Cr3Mo3W6C7N5 (space group P1), +1% (001) biaxial strain, out-of-plane dimension fixed
functional: r²SCAN+SOC
density of states within about 0.4 eV of the Fermi energy: 0.341 states/eV per atom

Sn2Hg5S7 (space group C2/m), at p = 2 GPa
functional: mTASK
589 nm reflectivity: 32.28 %
589 nm refractive index: 1.678
589 nm extinction coefficient: 1.655
193 nm refractive index: 1.326
193 nm extinction coefficient: 1.728

PbCu2Dy (space group Fm-3m)
functional: DFT (PBEsol)
total magnetic moment per atom: 1.2 μB/atom

C6H10N2O4 (space group Ibam), at p = 1.5 GPa
functional: rVV10
calculated VBM–CBM gap: 1.3 eV

Np2Te5 (space group P4_2/nmc), +1.5% [110] uniaxial strain
functional: optB86b-vdW
remark: doubtful: the k-mesh, or the interpolation on it, may be too coarse
total magnetic moment per atom: 0.9 μB/atom

wurtzite HgS (space group P6_3mc)
functional: SCAN
volume per atom: 26 A^3/atom
observed: HgS (F-43m): volume = 25.05 Å³/atom (diffraction)

Ga6CoLa (space group P4/mmm)
functional: r2SCAN meta-GGA
formation energy per atom: -0.4 eV atom⁻¹

Au3In (space group Pmmn), +1.5% biaxial strain in the (001) plane
functional: r2SCAN meta-GGA
unit-cell edge length a: 4.768 Å
unit-cell edge length b: 6.115 Å
c lattice constant: 5.098 Å
mass density: 15.77 g/cm3
nearest-neighbor distance averaged over all atoms: 2.927 Å
minimum distance from In to its nearest neighbors: 2.930 Å
observed: Au3In (Pmmn): a = 4.746, b = 5.864, c = 5.168 Å (diffraction, on the paper's own axes)

Cu2MgGeS2Te2 (space group C2)
functional: r2SCAN meta-GGA
m_e*: 0.15 mₑ

NiPt2Fe (space group P2/m)
functional: SevenNet-l3i5 (machine-learned potential)
remark: without LO-TO splitting
highest phonon wavenumber at q = 0 (without LO–TO splitting): 230 1/cm

WMoNb2S6Se2 (space group P1), (001) in-plane biaxial strain of -3%
functional: HSE06+D3(BJ)
remark: doubtful: the cells may differ in a second way, such as a distortion that only some of them made, so their differences needn't come from the stated change
calculated VBM–CBM gap: 0.0 eV

CrTe2 (space group C2/m), uud state
functional: r²SCAN+SOC
calculated VBM–CBM gap: 0.0 eV